DFT results

Calculations on Hf2Pb [I4/mcm] with hybrid DFT (HSE06) yield an average volume per atom of 22.8 Å³ per atom.
Calculations on NbIr₂Co [P4/mmm] with DFT (r2SCAN) yield an average volume per atom of 13.9 Å³ per atom.
With MEAM (force field), we obtain for Co₃Ni₄ [I4/mmm] (uniaxial [001] strain of +0.8%) an average volume per atom of 11.0 Å³ per atom.
Calculations on BaSrLiRuO₆ [F-43m] with hybrid DFT (HSE06) yield an average volume per atom of 12.4 Å³ per atom.
With MACE-MPA-0 (machine-learned potential), we obtain for Ag₂CaSiSSe₃ [Cm] an average volume per atom of 26.0 Å³ per atom.
With DFT (LDA), we obtain for PtAgF₆ [R-3] an average volume per atom of 12.4 Å³ per atom.
With DFT (PBEsol), we obtain for Ga3PAs2 [I-4m2] an average volume per atom of 21.8 Å³ per atom.
With SevenNet-0 (machine-learned potential), we obtain for AgAu3O4 [P-1] (P-1 order with 43% unlike pairs) an average volume per atom of 16.3 Å³ per atom.
Calculations on L10 iron platinum [P4/mmm] with MEAM (force field) yield an average volume per atom of 13.3 Å³ per atom. Experimentally, FePt (P4/mmm) has a volume of 13.80 Å³/atom (diffraction).
With DFT (PBEsol), we obtain for lithium metatantalate (LiTaO₃) [R-3c] an average volume per atom of 10.6 Å³ per atom. In experiments on LiTaO3 (R3c), the volume is 10.57 Å³/atom (293 K, diffraction).
With rev-vdW-DF2, we obtain for rhombohedral graphite (C) [R-3m] (at 4 GPa) an average volume per atom of 8.1 Å³ per atom. Measurements on C (R-3m) at ambient pressure find a volume of 8.74 Å³/atom (diffraction).
Calculations on PtTe2 [Pa-3] with SCAN yield an average volume per atom of 23.6 Å³ per atom. In experiments on PtTe2 (P-3m1), the volume is 24.43 Å³/atom (diffraction).
Calculations on Sc4PdCu2Ga [R-3m] with PET-OMAD-S (machine-learned potential) yield an average volume per atom of 17.2 Å³ per atom.
Calculations on β-oxygen (O) (pressure: 1.5 GPa) with r2SCAN+D3(BJ) (remark: doubtful: the pseudopotential, basis or grid may have caused an error) yield an average volume per atom of 14.5 Å³ per atom.
With DFT (r2SCAN), we obtain for Cd₃Al₂O₆ [R3m] an average volume per atom of 12.4 Å³ per atom.
With SevenNet-l3i5 (machine-learned potential), we obtain for RbCuSe [P6₃/mmc] an average volume per atom of 27.1 Å³ per atom.